First-principles data

Within PBEsol+DMFT, Zr₄WCr (#123) is found to have a largest screened d-shell local moment in the paramagnetic phase of 3.159 μ_B and a maximum instantaneous local moment of a d shell of 3.495 μ_B.
Within DFT-r2SCAN, Al6P5As (C222) (+2.4% uniaxial strain along [010]) (remark: without LO-TO splitting) is found to have an ω_max(Γ) of 455 cm^-1.
TiSTe (#12) was studied in r2SCAN+rVV10, where its density equals 4.689 g cm⁻³, its mean nearest-neighbour (NN) spacing equals 2.535 Å, its cell length a equals 13.57 Å, its cell parameter along the b axis equals 3.483 Å, its c lattice constant equals 6.222 Å and its angle β between the conventional lattice vectors a and c equals 90.87 degrees.
SbTe₃Se₂ (#6) was studied in PET-OMAD-S (machine-learned potential), where its bulk elastic modulus equals 44 GPa.
Within evGW0@r2SCAN, Ga₂AlP₂Bi (#119) (at the lattice parameters of Ga₂AlP₂Sb) is found to have a calculated band gap Eg of 0.84 eV.
Within DFT-r2SCAN, Cs2BiF6 (P-3m1) is found to have an average volume per atom of 20.4 Å³ per atom.
Cu₂PbGeCl₆ (#148) was studied in WC (remark: doubtful: it includes the strain energy of another functional's geometry), where its ΔHf equals -0.73 eV/atom.
InB₃P₃As (#156) was studied in DFT-PBEsol, where its D(E) averaged from about 0.2 eV below to about 0.2 eV above EF equals 0.196 states/eV per atom.
Within optB86b-vdW, D019 WIr₃ is found to have a ΔHf of -0.35 eV/atom.
CdZn3S3Se (R3m) was studied in r2SCAN+D3(BJ)-ATM, where its mean high-frequency relative permittivity equals 5.682 and its polarization-averaged long-wavelength refractive index equals 2.384.
Within DFT-HSE06, MgBe₂Zn₂Se₅ (#160) (at the lattice parameters of MgBe₂Zn₂S₅) is found to have a calculated band gap Eg of 3.02 eV.
CsHgInF₆ (#149) was studied in PET-MAD-S 1.6 (machine-learned potential), where its stiffness matrix element C44 equals 10.19 GPa, its Poisson's ratio νH in the Hill approximation equals 0.376, its longitudinal wave velocity of the polycrystalline aggregate equals 2.747 km s⁻¹, its polycrystalline transverse sound velocity equals 1.223 km s⁻¹ and its ΘD (elastic) equals 147.7 K.
LiLa₂CuO₂Se₂ (#115) (at the lattice parameters of LiLa₂CuO₂S₂) was studied in DFT-r2SCAN, where its lowest Γ-point phonon frequency excluding acoustic modes (imaginary reported as negative) equals 83.96 cm^-1, its mean high-frequency relative permittivity equals 6.340 and its polarization-averaged long-wavelength refractive index equals 2.518.
Within DFT-r2SCAN, Li₂TlAsS₄ (#121) is found to have a cell length a of 6.620 Å, a c lattice constant of 8.238 Å, a density of 3.877 g cm⁻³ and a mean nearest-neighbour (NN) spacing of 2.388 Å.
Within DFT-r2SCAN, Al₂GaB₂P₅ (#8) is found to have a lowest Γ-point phonon frequency excluding acoustic modes (imaginary reported as negative) of 110.3 cm^-1.
Sc₆O (#162) was studied in DFT-PBEsol, where its bulk elastic modulus equals 72 GPa.
When GeS2 (I-42d) is measured, the volume is 22.88 Å³/atom (diffraction). Within DFT-PBEsol, GeS2 (I-42d) is found to have an average volume per atom of 23.4 Å³ per atom.
Cd₄SSe₃ (#160) ((0001) in-plane biaxial strain of -1%) was studied in DFT-HSE06, where its relative change in the (0001) interplanar spacing equals 0.838 %.
Within DFT-r2SCAN, ScNbO₄ (#88) is found to have an effective mass of electrons of 1.84 m_e.
WV₂C₂ (#166) (at the lattice parameters of TiV₂C₂) was studied in DFT-PBEsol, where its D(E) averaged from about 0.2 eV below to about 0.2 eV above EF equals 0.695 states/eV per atom.
Within DFT-r2SCAN, LiRuIn₂ (#225) is found to have an intrinsic resistivity at 300 K of 11.3 μΩ cm.
Within DFT-r2SCAN, In₂SeS (#31) (remark: without LO-TO splitting) is found to have an ω_max(Γ) of 314 cm^-1.
Within r2SCAN+rVV10, Pb2Sn2S3Te (Cm) is found to have a ΔHf of -0.53 eV/atom.
NaICl₂ (#194) was studied in DFT-r2SCAN, where its ΔHf equals -1.19 eV/atom.